Computed values

formula  space group  system  functional  remark  calculated band gap [eV]  experiment
LiAgSr₂As₂  P4̄m2  -  SOGGA  doubtful: the gap is so narrow that the bands may be crossed or inverted  0.0  -
Sn3P4  P-43m  -  LDA  -  0.5  -
BiRhCl₆  C2  on the lattice of BiRhBr6  RS-DDH+SOC  -  3.5  -
WRh₂Cu  I4/mmm  -  HISS  -  0.0  -
calcium thiosilicate (Ca₂SiS₄)  Ama2  -  EV93  -  3.6  -
HgInAsSe  Cm  -  r²SCAN+rVV10  -  0.0  -
Sc2NbB6  P6/mmm  -  HSE06  -  0.0  -
Li₄HF₃  Pm3̄m  +2.25% shear strain between [110] and [001]  r2SCAN  -  7.9  -
γ-phosphorus(V) nitride  -  at 16 GPa  TASK  -  3.9  P3N5 (amorphous): optical gap = 5.1 eV (film, approximate value)
akimotoite (MgSiO3)  R-3  +4.5% uniaxial strain along [0001]  r2SCAN  -  6.6  unstrained MgSiO3 (enstatite, Pbca): band gap = 8.8 eV (300 K, normal-incidence specular reflectance)
BaSr₂CaSe₄  Cmmm  +1.5% biaxial strain in the (010) plane, other dimensions held  TPSSh  -  2.8  -
AgTlSe₂  R3̄m  -  HSE06  -  0.0  AgTlSe2 (phase not stated): band gap = 0.7 eV
Ta₂Nb₃VC₃  P3m1  -  r²SCAN+D3(BJ)  -  0.0  -
Mg2Cd2HgTe5  R3m  -3.6% biaxial strain in the (0001) plane, other dimensions held  HSE06  -  1.5  -
Y₂RuNi₃  R3̄m  -  HISS+SOC  -  0.0  -
CaYIr₄  F4̄3m  +1% biaxial strain in the (001) plane  HSE06  -  0.0  -
TeSe3O8  Ama2  -1% uniaxial strain along [010]  SCAN+rVV10  -  3.4  -
Li₃AgCl₄  R3m  +2% biaxial strain in the (0001) plane, other dimensions held  GW (G0W0@HSE06)  -  5.5  -
ordered Mg₀.₂₅Zn₀.₇₅O  R3̄m  -  N12-SX  -  3.4  Mg0.25Zn0.75O (alloy, P63mc): band gap = 3.83 eV (film, optical absorption)
FeRhSi₂  P4/mmm  on the lattice of FeCoSi2  HSE06  -  0.0  -
L21 TaCo₂Al  -  -2.25% biaxial strain in the (001) plane  r2SCAN  -  0.0  -
magnesium pyrovanadate (Mg₂V₂O₇)  P1̄  -1% biaxial strain in the (010) plane  r2SCAN  -  3.1  -
Ca2ScN3  Immm  -  LDA  -  0.0  -
MgHgZn₂Se₄  P4̄m2  -4.5% biaxial strain in the (001) plane  r²SCAN50  doubtful: differences from other cells or methods may come from unequal k-meshes, smearings or other settings  4.0  -
ordered Ba₁.₅Sr₁.₅Zn  Immm  -  HSE06  -  0.0  -
Cd₃ZnTe₃S  Pmm2  -  TASK  -  1.7  -
InGa₃TlSb₅  R3m  -  r2SCAN  -  0.0  -
Sr3PbO4  Pm-3m  -  WC  -  1.5  -
ScPtCoIn  F4̄3m  -  HSE06  -  0.0  -
Si₆GeC₅  P31m  +1.5% shear strain between [1-100] and [0001]  HSE06  -  2.2  -
CdAlCl₄  P1̄  -  DSH+SOC  -  5.2  -
dihafnium silicide (Hf₂Si)  I4/mcm  +2% uniaxial strain along [110]  TM  -  0.0  -